Li2ScBiS4 (space group C2/m)
functional: PET-OMat-S+D3(BJ) (machine-learned potential)
bulk modulus: 56 GPa

Ga3Al2As4P (space group Cm)
functional: PET-OMAD-S (machine-learned potential)
bulk modulus: 68 GPa

In3Ga2 (space group I4/mmm)
functional: PET-OMat-S (machine-learned potential)
bulk modulus: 37 GPa

Ag6AsPS6 (space group R3)
functional: PET-OMat-S (machine-learned potential)
remark: doubtful: it relaxed to a cell whose proportions differ from the given one's by over 8%
bulk modulus: 25 GPa

HfZrCl8 (space group P2)
functional: PET-MAD-S 1.6+D3(BJ) (machine-learned potential)
bulk modulus: 12 GPa

HfZrSiGeO8 (space group I-4)
functional: MACE-MPA-0 (machine-learned potential)
bulk modulus: 217 GPa

ScBi2AlO6 (space group R3)
functional: DFT-r2SCAN
bulk modulus: 108 GPa

Ta (space group Im-3m)
functional: DFT-PBEsol
bulk modulus: 206 GPa
experiment: bulk modulus 194 GPa (isothermal, pressure derivative fixed from ultrasonics, diamond anvil cell XRD)

MoCrSi2 (space group P2_1)
functional: SevenNet-0 (machine-learned potential)
bulk modulus: 177 GPa

Na3Pb2 (space group Cmmm)
functional: DFT (LDA)
bulk modulus: 19 GPa

NiCo2SiGe (space group P3m1)
functional: PET-OMat-S (machine-learned potential)
bulk modulus: 184 GPa

Li2Ga2AlSn (space group Cm)
functional: PET-OMat-S (machine-learned potential)
bulk modulus: 43 GPa

Ga3Al2InN6 (space group P31m)
functional: r²SCAN+rVV10
bulk modulus: 194 GPa

MgZn3 (space group P6_3/mmc)
functional: DFT-PBE
bulk modulus: 60 GPa

BiSb3S2Te4 (space group Cm)
functional: PET-OMAD-S (machine-learned potential)
bulk modulus: 26 GPa

HfGeSi4N8 (space group Pm)
functional: GFN1-xTB (tight binding)
bulk modulus: 155 GPa

Sn3Ge3P8 (space group P-6)
functional: MACE-MPA-0 (machine-learned potential)
bulk modulus: 28 GPa

AgInTe2 (space group R3m)
functional: PET-OMAD-S (machine-learned potential)
bulk modulus: 40 GPa
experiment: AgInTe2 (I-42d): bulk modulus 34.01 GPa (powder)

Ga2Al2N3P (space group P3m1)
functional: DFT-PBE
bulk modulus: 140 GPa

L12 Pd3Pt
functional: SevenNet-0 (machine-learned potential)
bulk modulus: 172 GPa

Ga4AlP4Sb (space group Cm)
functional: SevenNet-l3i5 (machine-learned potential)
bulk modulus: 67 GPa

WMoN2 (space group Pmm2)
functional: DFT-PBE
bulk modulus: 355 GPa

Hf2CN (space group P4/mmm)
functional: DFT (LDA)
bulk modulus: 289 GPa

FeCoPtNi (space group Pmm2)
functional: EAM (force field)
bulk modulus: 182 GPa

Si3Ge2Sn (space group P3m1)
functional: DFT-PBEsol
bulk modulus: 73 GPa

Hg4TeSe3 (space group P-43m)
functional: DFT-PBEsol
bulk modulus: 49 GPa

GeC3 (space group P-4m2)
functional: PET-OMat-S (machine-learned potential)
bulk modulus: 248 GPa

ZnCd3O4 (space group Pm-3m)
functional: MACE-MPA-0 (machine-learned potential)
bulk modulus: 131 GPa

EuGaAl2As (space group P3m1)
functional: DFT-PBEsol
bulk modulus: 59 GPa

AlIn2GaN4 (space group P-42m)
functional: GFN1-xTB (tight binding)
bulk modulus: 86 GPa

TiHf2NbC4 (space group C2/m)
functional: PET-MAD-S 1.6 (machine-learned potential)
bulk modulus: 242 GPa

cubic BaTiO3 (space group Pm-3m)
functional: PET-OMAD-S (machine-learned potential)
bulk modulus: 171 GPa
experiment: bulk modulus 200 GPa (cubic perovskite)